1. AsBi3O7 (P-1, #2), -1% isotropic strain within the (001) plane: PBE volume 14.6 Å³ per atom
2. Sc4InN5 (Immm), -0.8% biaxial strain in the (010) plane: PET-MAD-S 1.6 (machine-learned potential) volume 11.4 Å³ per atom
3. AgBr6Cs2Sb (I4/mmm, #139): PBEsol volume 34.0 Å³ per atom
4. In (R-3m, #166): PBEsol volume 26.1 Å³ per atom [measured: In (I4/mmm): volume = 25.49 Å³/atom (diffraction)]
5. AgLi3 (Fm-3m, #225), +0.8% isotropic strain within the (001) plane: BLYP volume 16.9 Å³ per atom
6. t-HfO2: MACE-MPA-0 (machine-learned potential) volume 11.3 Å³ per atom [measured: HfO2 (P21/c): volume = 11.53 Å³/atom (diffraction)]
7. B2 YRh (Pm-3m): r²SCAN volume 19.9 Å³ per atom [measured: volume = 19.77 Å³/atom (diffraction)]
8. AsGaP2Sb2 (P3m1, #156): PET-OMat-S (machine-learned potential) volume 30.0 Å³ per atom
9. ordered LaCl1.5Br1.5 (Pm, #6): PBE volume 29.9 Å³ per atom
10. HfN3VZr (Imm2, #44), +1% isotropic strain within the (001) plane: SevenNet-l3i5 (machine-learned potential) volume 11.2 Å³ per atom
11. ordered Hf0.5Zr0.5O2 (I41/a, #88), uniaxial [001] strain of +1.5%: r²SCAN volume 11.3 Å³ per atom
12. BIn2N3 (P3m1, #156): PBEsol volume 12.2 Å³ per atom
13. Ga2B2N3As (Pmm2): rVV10 volume 14.8 Å³ per atom
14. Li2PbSn (P4/mmm, #123), uniaxial [110] strain of +3%: PBE volume 21.9 Å³ per atom
15. monoclinic CuMnO2: PBE (remark: not the ground state) volume 11.9 Å³ per atom [measured: volume = 11.38 Å³/atom (diffraction)]
16. ordered Zn2Sn0.5Si0.5O4 (I-4, #82): PET-OMat-S (machine-learned potential) volume 12.9 Å³ per atom
17. Ti2IrPtSi4 (Pm): SCAN volume 14.0 Å³ per atom
18. Sc3In2AlN6 (C2/m), -1.6% biaxial strain in the (001) plane: PBEsol volume 11.0 Å³ per atom
19. MoRu (P-6m2, #187): r²SCAN volume 14.6 Å³ per atom
20. cementite-type CCo3: PBEsol volume 8.7 Å³ per atom
21. antifluorite Li2Se: PBE+D3 volume 17.2 Å³ per atom [measured: volume = 18.05 Å³/atom (diffraction)]
22. Al2CoNi (P4/mmm, #123), external pressure of 6 GPa: PET-OMAD-S (machine-learned potential) volume 11.1 Å³ per atom
23. CoCuPt (P3m1, #156): PBEsol volume 12.6 Å³ per atom
24. C3Ge2Si (P3m1, #156): GFN1-xTB (tight binding) volume 12.0 Å³ per atom